HfWRuC (P-6m2) | DFT-PBEsol | softest optical mode frequency at q = 0 (negative if unstable): 47.79 cm-1
cubic BaF2 (Fm-3m) | PET-OMAD-S (machine-learned potential) | longitudinal sound velocity v_l (polycrystalline): 4.319 km/s | polycrystalline transverse sound velocity: 2.108 km/s | Debye temperature (elastic): 262.1 K [lab value: longitudinal speed of sound = 4.342 km/s (fluorite, 298 K, Hill average, pulse superposition), transverse speed of sound = 2.284 km/s (fluorite, 298 K, Hill average, pulse superposition), Debye temperature = 280.8 K (fluorite, single crystal, 298 K, from elastic constants, from Hill average velocities, ultrasonic pulse)]
zinc-blende AlAs (F-43m) | HSE06@PBE | theoretical bandgap energy: 2.10 eV [lab value: band gap = 2.16 eV (298 K)]
ScGaN2 (P3m1), -1.5% biaxial strain in the (0001) plane | RPBE | strain energy per atom: 4.668 meV atom⁻¹ | average in-plane stress (tensile positive): -3.700 GPa
HfWVC2 (R3m) | DFT-r2SCAN | electronic density of states near the Fermi level (within about 0.2 eV): 0.295 states/eV per atom | G_Hill: 157.2 GPa | Young's modulus (Voigt–Reuss–Hill average): 389.9 GPa | elastic constant C11: 460.1 GPa | elastic constant C12: 110.8 GPa | elastic constant C13: 155.8 GPa
hcp Sc (P63/mmc), at 6 GPa | DFT-PBEsol | elastic constant C13: 44.89 GPa | elastic constant C33: 131.4 GPa | elastic constant C44: 37.40 GPa | Hill-averaged Poisson ratio: 0.278 | longitudinal sound velocity v_l (polycrystalline): 6.125 km/s | polycrystalline transverse sound velocity: 3.397 km/s [lab value: Sc (P63/mmc) at ambient pressure: C13 = 29.4 GPa (single crystal), C33 = 107 GPa (295 K, measured values compiled by Hearmon), C44 = 27.7 GPa (single crystal), longitudinal speed of sound = 5.57 km/s (polycrystal, transducer transit time), transverse speed of sound = 3.07 km/s (polycrystal, transducer transit time); Sc (α, P63/mmc) at ambient pressure: Poisson's ratio = 0.279]
B2 MgAg (Pm-3m), +3% (001) biaxial strain | DFT-PBEsol (remark: doubtful: the k-mesh, or the interpolation on it, may be too coarse) | softest optical mode frequency at q = 0 (negative if unstable): 193.2 cm-1 | phonon-limited basal-plane resistivity at room temperature: 4.230 μΩ cm | phonon contribution to the c-axis resistivity at room temperature: 4.176 μΩ cm | electron-phonon coupling constant λ: 0.256 | conduction-electron mean free path at room temperature: 23.12 nm [lab value: unstrained MgAg (Pm-3m): resistivity = 4.873 μΩ cm]
Pt, -1.2% (001) biaxial strain | DFT (LDA) | electronic density of states near the Fermi level (within about 0.2 eV): 1.705 states/eV per atom | mean magnitude of the group velocity on the Fermi surface: 4.488 10⁵ m/s | orientationally averaged unscreened plasma frequency: 9.145 eV | unscreened plasma energy in the basal plane: 9.173 eV | ω_p ∥ c: 9.090 eV | (ρλ)_avg over directions: 3.397 10⁻¹⁶ Ω m² [lab value: unstrained Pt (Fm-3m): plasma energy = 6.6 eV (300 K, infrared Drude fit), plasma energy = 5.1 eV, plasma energy = 5.15 eV (Drude fit by eye to infrared optical constants)]
NaCl-type LaSb, -3% (001) biaxial strain | PET-OMat-S (machine-learned potential) | strain energy per atom: 29.16 meV atom⁻¹ | average in-plane stress (tensile positive): -4.830 GPa
full-Heusler ScPd2Sn | DFT (LDA) | elastic constant C44: 71.32 GPa | Hill-averaged Poisson ratio: 0.392
IrRhAl2 (P4/mmm) | DFT-PBEsol | softest optical mode frequency at q = 0 (negative if unstable): 137.0 cm-1 | phonon-limited basal-plane resistivity at room temperature: 5.936 μΩ cm | phonon contribution to the c-axis resistivity at room temperature: 5.454 μΩ cm | electron-phonon coupling constant λ: 0.229 | conduction-electron mean free path at room temperature: 51.07 nm
BAlPSb (P3m1) | PET-OMAD-S (machine-learned potential) | G_Hill: 48.80 GPa | Young's modulus (Voigt–Reuss–Hill average): 123.4 GPa | elastic constant C11: 161.8 GPa | elastic constant C12: 58.30 GPa | elastic constant C13: 31.48 GPa | elastic constant C33: 220.4 GPa
body-centered cubic Ta | DFT-PBEsol | length of lattice vector a: 3.282 Å | mass per unit volume: 17.00 g/cc | average nearest-neighbour interatomic distance: 2.842 Å | shortest Ta–X distance (X in the first shell): 2.842 Å | first-shell Ta bond distance (max.): 2.842 Å [lab value: a = 3.303 Å (cubic), density = 16.6 g/cm³ (cubic)]
fcc Ir (Fm-3m) | DFT-r2SCAN | electron-phonon coupling constant λ: 0.429 | conduction-electron mean free path at room temperature: 8.497 nm [lab value: electron–phonon coupling constant = 0.34 (by McMillan's formula, from Tc and Debye temperature with mu* = 0.13)]
CaSn2Sb2 (P-3m1) | DFT-PBEsol | (ρλ)_c: 47.15 10⁻¹⁶ Ω m²
HfZrW2N4 (I-4m2), lattice fixed to that of HfZrTi2N4 | DFT-r2SCAN | electronic density of states near the Fermi level (within about 0.2 eV): 0.495 states/eV per atom